DFT results

At the LAK level, ordered Mg0.25Cd0.75Te (space group #156) (uniaxial strain ε = +2% along [11-20]) shows a calculated E_g^dir of 1.539 eV.
At the optB86b-vdW level, O9PbSr3Ti2 (space group #164) shows a calculated E_g^dir of 2.811 eV.
According to HSE06@PBE, ordered Al1.5Ga0.5O3 (space group #8) (under biaxial strain of +4.5% in the (010) plane, other dimensions fixed) has a calculated E_g^dir of 4.892 eV. Experimentally, Al1.5Ga0.5O3 (alloy, R-3c) has a band gap of 7.88 eV (film, XPS energy-loss onset).
At the PBEsol level, ordered Ge0.5Si0.5O2 (space group #65) (+2% equibiaxial strain in (001)) shows a calculated E_g^dir of 2.800 eV.
According to HSE06, Zn3GeO4 (space group Cm) (at 8 GPa) has a calculated E_g^dir of 2.575 eV.
At the GW (G0W0 from PBE) level, ordered AlP0.25Sb0.75 (space group #25) (+2% equibiaxial strain in (001)) shows a calculated E_g^dir of 1.225 eV.
According to HSE06, SrBaTi2O6 (space group Amm2) has a calculated E_g^dir of 3.861 eV. Measurements on SrBaTi2O6 (alloy, Pm-3m) find a smallest direct gap of 3.96 eV (film, optical transmittance).
According to HSE06, O2PbSTi (space group #123) (at 7.5 gigapascals) has a calculated E_g^dir of 0.557 eV.